HSE run on tetragonal lead zinc oxide (PbZn₂O₄) (space group P4₁22) finished: calculated least direct gap = 1.95 eV, calculated band gap with spin-orbit coupling = 1.96 eV
r²SCAN run on rhombohedral NaAsTe (space group R3̄) finished: bulk modulus = 16 GPa
r²SCAN run on Ni3Ge2Sb (space group Cmcm) finished: volume = 14.9 Å³/atom
r2SCAN+rVV10 run on AlO(OH) (space group Cmc21) finished: shear modulus = 77 GPa, Young's modulus = 189 GPa [measured: AlO(OH) (Pmn21): shear modulus 145.2 GPa (single crystal, Brillouin scattering)]
r2SCAN+U+rVV10 run on monoclinic tantalum vanadium oxide (TaVO₅) (space group P2₁/c) finished: bulk modulus = 134 GPa
r²SCAN run on tetragonal V-Ru compound V₂Ru(102) surface (space group I4/mmm) finished: surface energy = 3.15 J/m2
r²SCAN run on cubic Sc₃ZrRh₄SbTe₃ (space group P4̄3m) finished: bulk modulus = 126 GPa
r²SCAN run on cubic Ni-Pt compound NiPt₇(100) surface (space group P4̄3m) (remark: on (100), next to Pt) finished: barrier to splitting gaseous H2O in r2SCAN = 0.30 eV, barrier to splitting adsorbed H2O in r2SCAN = 0.73 eV, transition-state energy for splitting H2O in r2SCAN = 0.3 eV, energy of H2O's fragments side by side in r2SCAN = -0.52 eV
r²SCAN run on monoclinic Co-Ir compound Co₃Ir₂ (space group C2/m) finished: magnetic moment = 1.41 μB/atom
r2SCAN+rVV10 run on NbNi2Pd (space group I4/mmm), neutral Nb vacancy, Nb-rich finished: formation energy = 2.76 eV
r2SCANh run on Nb6I13F (space group Aea2) finished: formation energy = -0.83 eV/atom
r2SCAN+U run on titanite-type MnSi₂O₅ finished: density = 4.08 g/cm³, energy above competing phases = 73 meV/atom
HSE run on tetragonal bismuth oxytelluride (Bi₂O₂Te) (space group I4/mmm) finished: calculated least direct gap = 1.71 eV, calculated band gap with spin-orbit coupling = 0.06 eV, density = 9.56 g/cm³, energy above competing phases = 9 meV/atom
r2SCAN+rVV10 run on CuAu-I Ga₀.₅Al₀.₅As finished: bulk modulus = 76 GPa
r²SCAN run on tetragonal CaBe(CO₃)₂ (space group P4̄) finished: density = 2.02 g/cm³, cohesive energy = 5.98 eV/atom
r²SCAN run on tetragonal LuZnAsO(103) surface (space group P4/nmm) (remark: may be polar) finished: surface energy = 0.94 J/m2
r2SCAN+rVV10 run on monoclinic Ba₂(PO₄)I (space group P2₁/c) finished: density = 4.70 g/cm³, energy above competing phases = -12 meV/atom, cohesive energy = 5.61 eV/atom
HSE06 (on a learned potential's structures, which DFT didn't relax again where its forces were small, with any size correction from that potential's own relaxations, and in HSE06's lattice) run on cubic calcium iron titanium oxide (CaFe₃Ti₄O₁₂) (space group Im3̄) finished: migration barrier for interstitial Cu along the easiest path, by HSE06 = 0.4 eV
r2SCAN+rVV10 run on tetragonal sodium aluminum tin arsenide (Na₂Al₂SnAs₄) (space group P4̄2₁m) finished: bulk modulus = 52 GPa
r²SCAN run on orthorhombic thulium ruthenium germanide (Tm₃Ru₂Ge₃) (space group Cmcm), (010) surface plane finished: work function = 3.12 eV
r2SCAN+rVV10 run on orthorhombic ordered In₀.₈₇₅Al₀.₁₂₅As (space group P2₁2₁2) finished: volume = 27.4 Å³/atom
r²SCAN run on tetragonal Ta-Os-Ir compound TaOsIr₂ (space group P4/mmm) finished: mean energy of a set of vacancies = 3.37 eV
GGA-PBEsol run on monoclinic LaY₅W₄Sb₂O₂₄ (space group P2) finished: bulk modulus = 131 GPa
r²SCAN run on Co2IrP3I5F9 (space group C2), (001) surface (remark: on (001), next to I and Ir) finished: energy of H2's fragments side by side in r2SCAN = 0.43 eV